Computed values

According to DFT-PBE, BiCuOTe in P4/nmm (-0.5% biaxial strain in the (001) plane) (remark: doubtful) has a N(E) within ~0.2 eV of EF of 0.092 states/eV per atom.
At the DFT-PBE level, TiV3O8 in Cmmm shows a unit cell dimension a of 6.494 angstrom, a lattice parameter b of 6.527 angstrom, a c lattice constant of 5.758 angstrom, a mass per unit volume of 4.473 g/cm^3 and a mean nearest-neighbour (NN) spacing of 1.923 angstrom.
At the SevenNet-l3i5 (machine-learned potential) level, RhPb2 in I4/mcm shows a cell volume per atom of 23 Å³ per atom. Measurements on RhPb2 (I4/mcm) find a volume of 21.64 Å³/atom (diffraction).
At the SevenNet-l3i5 (machine-learned potential) level, ZnHfO3 in R3c shows a bulk modulus B of 146 GPa.
According to DFT-PBEsol, MgAgAs-type NiErSb (-1.5% biaxial strain in the (001) plane) (remark: doubtful) has a N(E) within ~0.2 eV of EF of 1.557 states/eV per atom and a spin polarization P close to the Fermi level of -82.85 %.
At the optB88-vdW level, ordered CoGa0.5Al0.5 in P4/mmm shows a softest optical mode frequency at q = 0 (negative if unstable) of 173.7 1/cm.
According to DFT (r2SCAN), Cu3Ni2 in C2/m (-4.5% biaxial strain in the (001) plane) has a first-shell Cu bond distance (max.) of 2.622 angstrom and a strain perpendicular to the (001) plane of 5.496 %.
According to PW91, YSc3O6 in R3 (+1.6% uniaxial strain along [0001]) has a calculated VBM–CBM gap of 4.3 eV.